La5Si3 in I4/mcm
functional: r2SCAN
cohesive energy (Ec): 4.89 eV/atom

zinc-blende GaP
functional: PBE
cell parameter a: 5.508 Å
experimental value: a = 5.447 Å (zincblende, 300 K)

Ba₆Al₄B₁₄O₃₃ in #2
functional: rev-vdW-DF2
volume: 12.6 Å³/atom
experimental value: volume = 12.44 Å³/atom (290 K, diffraction)

Cs₂Sb in #62
functional: revPBE
remark: it relaxed far from the starting structure
volume: 54.7 Å³/atom
experimental value: volume = 46.27 Å³/atom (diffraction)

Ni3Sn4 in C2/m
functional: vdW-DF2
E_f: -0.03 eV/atom
experimental value: formation enthalpy = -0.2487 eV/atom (solution calorimetry in liquid tin)

orthorhombic MnTbO₃
functional: revPBE+D3
remark: in its own antiferromagnetic order; 4f moments left out
net magnetic moment μ: 0.00 Bohr magnetons per atom

Bi₂SrO₆ in #162
functional: PBE+D3
volume: 16.2 Å³/atom
experimental value: volume = 15.77 Å³/atom (diffraction)

HoRh2 in Fd-3m
functional: rev-vdW-DF2
cell parameter a: 7.464 Å
experimental value: a = 7.426 Å (C15 Cu2Mg type)

monoclinic WO₃ in #14
functional: AM05
volume: 13.9 Å³/atom
experimental value: volume = 13.22 Å³/atom (diffraction)

ReB₄ in #194
functional: r2SCAN, corrected for spin-orbit coupling
E_f: -0.18 eV/atom

PtGd in #62
functional: LDA
m_spin(Gd): 6.92 μB

NbTbBa₂O₆ in #87
functional: HSEsol
cell parameter a: 5.909 Å
cell parameter along the c axis: 8.435 Å
experimental value: a = 5.984, c = 8.482 Å (diffraction)

Sc₂CdS₄ thiospinel, single point on the r2SCAN geometry
functional: DD-r2SCANH with spin-orbit coupling
calculated smallest direct band-gap energy Eg,dir: 2.29 eV
experimental value: optical gap = 2.3 eV (spinel, optical absorption)

BaMn2P2 in I4/mmm
functional: HSE06+D3
volume: 20.9 Å³/atom
experimental value: volume = 21.29 Å³/atom (diffraction)

PrScO3 in Pnma
functional: vdW-DF-cx
volume: 13.0 Å³/atom
experimental value: volume = 13.01 Å³/atom (298 K, diffraction)

NaCl-type CaTe, structure relaxed with r2SCAN+rVV10
functional: an optimally tuned hybrid with spin-orbit coupling
calculated VBM–CBM gap: 2.62 eV
experimental value: optical gap = 4.1 eV